Calculated properties

At the r²SCAN level, NaZnP in P63/mmc shows a high-frequency dielectric constant ε∞ (r2SCAN) of 7.89.
At the r²SCAN level, Mg2PtO4 in Cmmm shows a high-frequency dielectric constant ε∞ (r2SCAN) of 4.11.
According to r²SCAN, Li2MgTiO4 in P4122 has a high-frequency dielectric constant ε∞ (r2SCAN) of 3.98.
At the r²SCAN level, wurtzite MgS in P63mc shows a high-frequency dielectric constant ε∞ (r2SCAN) of 3.76. As measured, MgS (rock-salt, Fm-3m) has an electronic permittivity of 5.11.
At the r²SCAN level, MgF2·5H2O in C2/c shows a high-frequency dielectric constant ε∞ (r2SCAN) of 2.13.
At the r²SCAN level, SrTa2O6 in P4/mmm shows a high-frequency dielectric constant ε∞ (r2SCAN) of 4.71.
At the r²SCAN level, K3VO4 in P213 shows a high-frequency dielectric constant ε∞ (r2SCAN) of 2.68.
At the r²SCAN level, Be5(BF4)2F8 in P-4 shows a high-frequency dielectric constant ε∞ (r2SCAN) of 1.42.
According to r²SCAN, K2PdSe2 in Immm has a high-frequency dielectric constant ε∞ (r2SCAN) of 5.92.
At the r²SCAN level, PbCuO2Br in Cmcm shows a high-frequency dielectric constant ε∞ (r2SCAN) of 7.96.
According to r²SCAN, Na2Sn3O7 in C2/m has a high-frequency dielectric constant ε∞ (r2SCAN) of 3.18.
According to r²SCAN, PbSiO3 in P212121 has a high-frequency dielectric constant ε∞ (r2SCAN) of 3.48.
At the r²SCAN level, BaZnOS in Cmcm shows a high-frequency dielectric constant ε∞ (r2SCAN) of 4.76.
At the r²SCAN level, Bi2S11 in Pmn21 shows a high-frequency dielectric constant ε∞ (r2SCAN) of 5.05.
According to r²SCAN, K2CuP in Cmcm has a high-frequency dielectric constant ε∞ (r2SCAN) of 5.79.
At the r²SCAN level, TiP2S6 in Fdd2 shows a high-frequency dielectric constant ε∞ (r2SCAN) of 5.54.
At the r²SCAN level, BaAl2O(BO3)2 in R32 shows a high-frequency dielectric constant ε∞ (r2SCAN) of 2.40. Experiment gives it an electronic permittivity of 2.46 (in the basal plane, square of the refractive index at the longest measured wavelength).
According to r²SCAN, TlThF5 in P-1 has a high-frequency dielectric constant ε∞ (r2SCAN) of 2.82.
At the r²SCAN level, CuB9N9I in P-6 shows a high-frequency dielectric constant ε∞ (r2SCAN) of 4.16.
At the r²SCAN level, InTcO4 in I41/a shows a high-frequency dielectric constant ε∞ (r2SCAN) of 9.23.
At the r²SCAN level, Cu3SbS3 in R-3 shows a high-frequency dielectric constant ε∞ (r2SCAN) of 9.64.
According to r²SCAN, Cs2SrPbI6 in P4/mmm has a high-frequency dielectric constant ε∞ (r2SCAN) of 3.95.
According to r²SCAN, TlOCl in Pmmn has a high-frequency dielectric constant ε∞ (r2SCAN) of 4.72.
According to r²SCAN, LiAsSe2 in Cc has a high-frequency dielectric constant ε∞ (r2SCAN) of 9.46.